Computed values

We ran DFT-PBEsol on BeZnO2 in P3m1, no. 156 (+0.75% biaxial strain in the (0001) plane) and found that its ε∞ (isotropic average) is 3.909, its long-wavelength index of refraction (isotropic average) is 1.977 and its ne − no is 0.045.

When ScAl3N4 in P3m1, no. 156 (at 16 GPa) is calculated with DFT (LDA), the ε∞ (isotropic average) is 5.257, the long-wavelength index of refraction (isotropic average) is 2.293 and the ne − no is -0.014.

We ran DFT-PBEsol on 3C-SiC in F-43m and found that its ε∞ (isotropic average) is 7.041, its long-wavelength index of refraction (isotropic average) is 2.654 and its ne − no is 0.000. Experiment gives it an electronic permittivity of 6.5 (3C) and a refractive index of 2.576 (β, polycrystal, at 1152 nm, CVD). Experiment gives SiC (α (4H or 6H)) a size of the birefringence of 0.043 (single crystal, at 589 nm).

When InGaZnO4 in R3m (+1.2% biaxial strain in the (0001) plane) is calculated with DFT-PBEsol (remark: doubtful), the ε∞ (isotropic average) is 4.637 and the long-wavelength index of refraction (isotropic average) is 2.154. As measured, unstrained InGaZnO4 (phase not stated) has an electronic permittivity of 3.6.

We ran DFT-PBEsol on wurtzite gallium phosphide (remark: doubtful) and found that its ε∞ (isotropic average) is 10.39 and its long-wavelength index of refraction (isotropic average) is 3.223. Experimentally, GaP (F-43m) has an electronic permittivity of 9.04 (300 K). Experimentally, GaP (sphalerite, F-43m) has a refractive index of 3.37.

When Pb2ZnSSe2 in I-4m2, no. 119 is calculated with DFT-PBE (remark: doubtful), the ε∞ (isotropic average) is 8.158 and the long-wavelength index of refraction (isotropic average) is 2.856.

We ran DFT-PBEsol on PbBr2 in P42/mnm (+0.5% biaxial strain in the (001) plane) and found that its ε∞ (isotropic average) is 5.204 and its long-wavelength index of refraction (isotropic average) is 2.281. Measurements on unstrained PbBr2 (Pnma) find a refractive index of 2.53 (white light).

When vacancy-ordered double perovskite rubidium hexachlorostannate (+3% uniaxial strain along [110]) is calculated with DFT-PBEsol, the ε∞ (isotropic average) is 2.929 and the long-wavelength index of refraction (isotropic average) is 1.711. Measurements on unstrained Rb2SnCl6 (Fm-3m) find a refractive index of 1.665 (powder, at 589 nm, grain immersion in white light).

When GaAl2P3 in P3m1, no. 156 (on the lattice of GaAl2As3) is calculated with DFT-PBE (remark: doubtful), the ε∞ (isotropic average) is 9.774.

We ran revPBE+U on Cd3ZnS4 in P-43m, no. 215 and found that its ε∞ (isotropic average) is 5.830.

When Sn2S3Se in Cm, no. 8 (-1.5% biaxial strain in the (100) plane) is calculated with PBE+D3(BJ) (remark: doubtful), the ε∞ (isotropic average) is 8.858 and the long-wavelength index of refraction (isotropic average) is 2.976.

We ran DFT-PBE on Y2ScInN4 in I-4m2, no. 119 (+3% biaxial strain in the (001) plane) (remark: doubtful) and found that its ε∞ (isotropic average) is 9.984.

We ran DFT-PBE on rock-salt lithium hydride (+2% biaxial strain in the (001) plane, other dimensions held) and found that its ε∞ (isotropic average) is 4.358, its long-wavelength index of refraction (isotropic average) is 2.087 and its ne − no is -0.035. Measurements on unstrained LiH (Fm-3m) find an electronic permittivity of 3.6 (low temperature) and a refractive index of 1.9 (prism indices at 436-589 nm extrapolated to infinite wavelength).

When Ga2CS in R3m, no. 160 (+2% uniaxial strain along [0001], other dimensions held) is calculated with DFT-PBE (remark: doubtful), the ε∞ (isotropic average) is 8.049 and the long-wavelength index of refraction (isotropic average) is 2.837.

We ran DFT-PBEsol on InAlB2N4 in P3m1, no. 156 (remark: doubtful) and found that its ε∞ (isotropic average) is 6.419 and its long-wavelength index of refraction (isotropic average) is 2.534.

We ran DFT-PBEsol on RbNaBi2F8 in P2/m, no. 10 and found that its ε∞ (isotropic average) is 2.735.